Computed values

* orthorhombic Mg4Cd2Y3Ag3 (space group Imm2, No. 44): SevenNet-0 (machine-learned potential) formation enthalpy -0.22 eV per atom
* cubic SnPo (space group F-43m, No. 216), (110) surface plane, slab thickness = 12.7 Å: DFT (LDA) IP 4.75 eV
* Mg2LaPd2 (space group I4/mmm): optB88-vdW (remark: doubtful: it includes the strain energy of another functional's geometry) formation enthalpy -0.67 eV per atom
* tetragonal Mg2PdBi (space group P4/mmm, No. 123), neutral antisite Pd on the Mg sublattice (Pd_Mg), 32-atom supercell, referenced to the pure elements: PET-MAD-S 1.6 (machine-learned potential) ΔEf 0.35 eV
* GaAlBP3 (space group P1): DFT-PBEsol volume 17.0 Å³/atom
* PdAg3 (space group P63/mmc): MS-B86bl electronic density of states near the Fermi level (within about 0.4 eV) 0.294 states/eV per atom
* monoclinic BaCa2La3Ge3Sn3 (space group C2, No. 5): DFT-PBEsol volume 28.9 Å³/atom
* monoclinic Sc4BiS2 (space group P21/m, No. 11): DFT-HSE06 electronic density of states near the Fermi level (within about 0.4 eV) 0.395 states/eV per atom
* orthorhombic CaCoGa4 (space group Pmma, No. 51), neutral antisite Ga on the Ca sublattice (Ga_Ca), 24-atom supercell, referenced to the pure elements: DFT-PBEsol ΔEf 1.95 eV
* PdAl2 (space group Fm-3m), Pb substituting for Al, 3.12% Pb: DFT-HSE06 (remark: doubtful) electronic density of states near the Fermi level (within about 0.4 eV) 0.273 states/eV per atom
* triclinic Hf2Zr2N3 (space group P-1, No. 2): DFT-r2SCAN a 3.248 angstrom, lattice parameter b 5.535 angstrom, unit cell dimension c 5.632 angstrom
* trigonal Hf3TaAl2C2 (space group P3m1, No. 156), neutral Hf-site vacancy (V_Hf) (site 1 of 3), 32-atom supercell, referenced to the pure elements: DFT-PBEsol ΔEf 4.86 eV
* monoclinic HgZnS2 (space group Cm, No. 8): DFT-PBEsol lowest ω_opt(Γ) (< 0 if imaginary) 24.73 cm^-1
* rhombohedral Ca3Ir2Ga (space group R-3c, No. 167), Si incorporated on the Ga sublattice (Si_Ga), on 1 of 4 sublattice sites: DFT-r2SCAN electronic density of states near the Fermi level (within about 0.4 eV) 0.497 states/eV per atom
* InGa7Te4S4 (space group P3m1), I substituting for Te (site 2 of 4), 1 in 12: DFT (LDA) (remark: doubtful: it includes the strain energy of another functional's geometry) substitutional energy 0.27 eV
* ZrTi3V2C6 (space group C2/m), (100) surface, 13.7 Å film: DFT-PBEsol workfunction 4.30 eV
* BaPd3Ga4 (space group P4/mmm), neutral Ba vacancy, 32-atom cell: DFT-PBEsol electronic density of states near the Fermi level (within about 0.4 eV) 0.474 states/eV per atom
* monoclinic TiAl2Br8 (space group C2/c, No. 15), Si incorporated on the Al sublattice (Si_Al), on 1 of 8 sublattice sites: rVV10 total magnetization of the cell 7 μ_B, largest local magnetic moment (spin contribution) 1.612 μ_B
* monoclinic BaCoTe2O8 (space group C2/m, No. 12), (100) surface plane, slab thickness = 12.7 Å: HISS (remark: doubtful: it includes the strain energy of another functional's geometry) surface energy σ 0.96 J/m2
* tetragonal SrRh4Si3 (space group P4/mmm, No. 123), neutral Sr interstitial (Sr_i), 32-atom supercell, referenced to the pure elements: DFT-r2SCAN (remark: doubtful) ΔEf 4.93 eV
* hexagonal HfPdNiAl (space group P-6m2, No. 187), neutral antisite Al on the Pd sublattice (Al_Pd), 32-site supercell: DFT-r2SCAN electronic density of states near the Fermi level (within about 0.4 eV) 0.450 states/eV per atom
* trigonal Mg2Cd4S3Se3 (space group P3m1, No. 156), neutral Se-site vacancy (V_Se) (next to 3 Cd and 1 Mg), 48-site supercell: DFT-r2SCAN calculated largest Eg near the Fermi energy 1.373 eV, calculated electronic gap between occupied and empty levels 1.373 eV
* PbCO3 (space group R32): MACE-MPA-0 (machine-learned potential) volume 15.5 Å³/atom [observed: PbCO3 (Pnma): volume 13.50 Å³/atom (diffraction)]
* Ge7Si3C4 (space group Cm), neutral Ge vacancy (site 3 of 7), 42-atom cell: MS-PBEl electronic density of states near the Fermi level (within about 0.4 eV) 0.200 states/eV per atom
* monoclinic GeSiS3 (space group P21/c, No. 14), 2D slab, 2-layer-thick film: r2SCAN+rVV10 calculated band-gap energy 2.52 eV
* VCl3 (space group P-31m), neutral Cl vacancy, 24-atom cell: DFT-r2SCAN total magnetization of the cell 13 μ_B, largest local magnetic moment (spin contribution) 2.001 μ_B
* orthorhombic CrF5 (space group Pbcm, No. 57), Ta incorporated on the Cr sublattice (Ta_Cr), on 1 of 4 sublattice sites: DFT-HSE06 calculated electronic gap between occupied and empty levels 2.851 eV, total magnetization of the cell 3 μ_B, largest local magnetic moment (spin contribution) 1.022 μ_B
* hexagonal Co6BGe2 (space group P-62m, No. 189), neutral antisite B on the Ge sublattice (B_Ge), 27-atom supercell, referenced to the pure elements: DFT-r2SCAN ΔEf 0.05 eV
* trigonal PtSeTe (space group P3m1, No. 156): r2SCAN+D3(BJ) a 3.906 angstrom, unit cell dimension c 25.59 angstrom
* tetragonal PtPd12Bi3 (space group P4/mmm, No. 123), neutral antisite Pt on the Bi sublattice (Pt_Bi) (site 2 of 2), 32-site supercell: DFT-r2SCAN average outward movement of the atoms coordinating the defect site -0.051 angstrom, max. displacement of host atoms 0.129 angstrom
* tetragonal TlS (space group I4/mcm, No. 140): DFT-PBEsol formation enthalpy -0.23 eV per atom [observed: formation enthalpy -52.72 kJ/mol (298 K)]
* trigonal BaLaPd2P2 (space group P-3m1, No. 164), (11-20) surface plane, slab thickness = 6.3 Å: DFT-r2SCAN surface energy σ 1.14 J/m2